formula & space group & case & experimental value & method & remark & electron affinity [eV] \\
\hline
tetragonal SnTiO4 & I-4m2, no. 119 & (100) face, 7.6 Å film & - & LDA & - & 4.60 \\
ScBS3 & I-4m2 & (100) surface, 3.4 Å film & - & PBEsol & - & 4.54 \\
3R-WS2 & R3m, no. 160 & atomically thin sheet, 2 layers & - & LDA & doubtful & 4.12 \\
Ge5SiAsP5 & - & neutral As antisite on the P site (As_{P}) (site 3 of 5) in a sheet, 36-atom cell & - & PBE0@PBE & doubtful & 3.45 \\
InP & - & (110)-oriented slab, about 8 Å thick & - & PBEsol & - & 3.95 \\
CaCuP & P63/mmc & (11-20) surface, 8.0 Å film & - & optB86b-vdW & - & 3.09 \\
orthorhombic SnSi3 & Fmm2, no. 42 & (010) face, 9.6 Å film, hydrogen-capped & - & RPBE & - & 3.50 \\
orthorhombic ZnSrO2 & Pnma, no. 62 & (001) face, 11.3 Å film & - & vdW-DF-C09 & - & 3.11 \\
Cd2SSe & P3m1 & (11-20) surface, 4.2 Å film & - & PBEsol & - & 3.76 \\
ferroelectric TaLiO3 & R3c, no. 161 & (11-20) face, 10.4 Å film & - & PBE & - & 3.12 \\
CuPt-ordered GaInSb2 & R3m, no. 160 & (11-20) face, 9.1 Å film & - & WC & - & 4.02 \\
demicheleite-(I) (BiSI) & Pnma & (010) surface, 8.3 Å film & BiSI (Pnma): electron affinity = 4.3 eV (film, nanostructure, UPS ionisation energy minus optical gap) & HSE06@PBE & - & 3.83 \\